Ba₂ZrTaO₆ (barium zirconium tantalum oxide) (P4/mmm, no. 123) by DFT (r2SCAN) → density of states within about 0.2 eV of the Fermi level 0.222 states/eV per atom
CdZn₃STe₃ (R3m, no. 160) by DFT (PBEsol) → bulk modulus 53 GPa
Zn3CdAs4P4 (P1) by DFT (r2SCAN) → volume 20.9 Å³/atom
Rh₁₀SnPb intermetallic (C2/m, no. 12) by PET-OMat-S (machine-learned potential) (remark: without LO-TO splitting) → top optical phonon 214 cm-1
AgBGeO₄ (I-4, no. 82) by AFQMC → cohesive energy 5.170 eV/atom
V₃Si (vanadium silicide) (Pm-3m, no. 221) by DFT-LDA → calculated band gap 0.00 eV; vs lab value: V3Si (Pm-3n): band gap 0 eV (a metal, no gap)
SrCa₃Rh₆Zn₂ intermetallic (R3m, no. 160) by DFT (PBEsol) → energy of formation -0.40 eV/atom
CsCd₂GaSe₄ (cesium cadmium gallium selenide) (I-42m, no. 121) by DD-r2SCANH → calculated smallest direct gap 1.372 eV
FrLi₃S₂ (francium lithium sulfide) (P-3m1, no. 164) by DFT (r2SCAN) (remark: without LO-TO splitting) → top optical phonon 666 cm-1
Sc2TaNbO8 (P-1) by LAK → hole mass (harmonic mean over directions) 2.636 m_e
TeCl₃ (Cm, no. 8) by LDA+SOC → calculated band gap 2.50 eV
SrAg₂PbS₄ (strontium silver lead sulfide) (I-42m, no. 121), ε_[100] = -1.5%, uniaxial by hybrid DFT (HSE06) (remark: doubtful: the cells may differ in a second way, such as a distortion that only some of them made, so their differences needn't come from the stated change) → density of states within about 0.2 eV of the Fermi level 0.319 states/eV per atom, energy relative to the unstrained cell -0.674 meV/atom, uniaxial stress, positive in tension -0.947 GPa
TiAl (Pnma) by BEEF-vdW → volume 16.2 Å³/atom
NOCl (P2₁/c, no. 14), pressurized to 6 GPa by rVV10 → longest distance from N to its first shell of neighbours 1.125 Å, change in volume -22.58 %
Au4Se4Br3F (P1) by PET-MAD-S 1.6 (machine-learned potential) → volume 28.8 Å³/atom
NaAsS2 (R-3m) by DFT (PBEsol) → calculated band gap 1.07 eV; vs lab value: NaAsS2 (P21/c): band gap 2.23 eV
Mn4HgSTe4 (R3m) by HSE12 (remark: not the ground state) → largest spin moment on one atom 4.726 μB
CsAuCdTe₂ (cesium gold cadmium telluride) (Cmme, no. 67) by hybrid DFT (HSE06) (remark: without LO-TO splitting) → top optical phonon 191 cm-1
NiAlF₆ (nickel aluminum fluoride) (C2/m, no. 12) by hybrid DFT (HSE06) → calculated band gap 3.20 eV
Co2Ni2GaHg3 (Fmmm) by MACE-MPA-0 (machine-learned potential) → shear modulus (Hill average) 32.77 GPa, Young's modulus (Hill average) 90.31 GPa, highest zone-centre vibration of the computed cell 200.8 cm⁻¹, Poisson's ratio (Hill average) 0.378, longitudinal speed of sound in a polycrystal 3.656 km/s, transverse speed of sound in a polycrystal 1.619 km/s
ScMnPb (P63/mmc) by vdW-DF (remark: doubtful: it includes the strain energy of another functional's geometry) → energy of formation -0.02 eV/atom
CaMo₂O₄ (calcium molybdenum oxide) (I4₁/amd, no. 141), ε_[100] = +3.6%, uniaxial by hybrid DFT (HSE06) → lattice constant c 7.247 Å, density 5.703 g/cm³, mean distance to the nearest neighbour 2.136 Å, shortest distance from Mo to its first shell of neighbours 2.114 Å, longest distance from Mo to its first shell of neighbours 2.171 Å, mean transverse strain -1.091 %
InAl₄Sb₅ (indium aluminum antimonide) (Imm2, no. 44), (001) biaxial strain, ε = +1.5% by DFT (r2SCAN) → energy relative to the unstrained cell 3.443 meV/atom, mean in-plane stress, positive in tension 1.185 GPa
delafossite YCuO₂ (R-3m, no. 166) by DD-RSH-CAM → onset of strong absorption (10 per μm) 5.164 eV, reflectance at 589 nm 10.77 %, refractive index at 589 nm 1.977, extinction coefficient at 589 nm 0.000, refractive index at 193 nm 1.319, extinction coefficient at 193 nm 1.246